Within TM, InCsO2 in R3m is found to have a calculated smallest valence-to-conduction band gap at the same k-point of 2.281 eV.
In experiments on Ni2Si (P63/mmc), the volume is 10.22 Å³/atom (diffraction). dinickel silicide in P-62m was studied in PBEsol, where its cell volume per atom equals 10.7 Å³ per atom.
Cu2BaGeSe4 in I222 (-0.75% biaxial strain in the (001) plane) was studied in PBEsol, where its E_strained − E_unstrained equals 0.635 meV atom⁻¹ and its mean in-plane normal stress in the tension-positive convention equals -0.548 GPa.
CsRbAu2 in P4/mmm was studied in PET-OMAD-S (machine-learned potential), where its lowest zone-center optical phonon frequency (negative if imaginary) equals 34.43 cm-1.
Within r2SCAN+SOC, Al2CuZnPd4 in Cmmm is found to have a cell volume per atom of 13.8 Å³ per atom.
Cs2PbBr4 in C2/m (+1% biaxial strain in the (010) plane) was studied in PBEsol, where its static dielectric constant κ equals 11.8.
AuGeTe4 in C2/m (-2.4% biaxial strain in the (010) plane) was studied in r2SCAN, where its electronic DOS in a window of about ±0.2 eV centered on the Fermi energy equals 0.510 states/eV per atom, its E_strained − E_unstrained equals 7.402 meV atom⁻¹ and its mean in-plane normal stress in the tension-positive convention equals -1.935 GPa.
Within PBEsol+SOC, Gd3CoSn in Pm-3m is found to have a magnetic moment per atom of 4.28 μ_B/atom.
Cu3Ag in I4/mmm (on the lattice of Cu3In) was studied in PBEsol, where its in-plane ρλ product equals 7.380 10⁻¹⁶ Ω m² and its out-of-plane (c-axis) ρλ product equals 7.431 10⁻¹⁶ Ω m².
Within SevenNet-0 (machine-learned potential), magnesium dioxide in Pa-3 (-1.5% biaxial strain in the (001) plane) is found to have a cell volume per atom of 9.6 Å³ per atom.
CdAgLaSb2 in P3m1 (at 4 GPa) was studied in MS2 (remark: doubtful: the gap is so narrow that the bands may be crossed or inverted), where its calculated smallest valence-to-conduction band gap at the same k-point equals 0.699 eV.
Mg7Sn in P-6m2 was studied in r2SCAN, where its density ρ equals 2.655 g/cm3, its average nearest-neighbor distance equals 3.134 Å and its average distance from the Sn site to its 12 nearest neighbors equals 3.177 Å.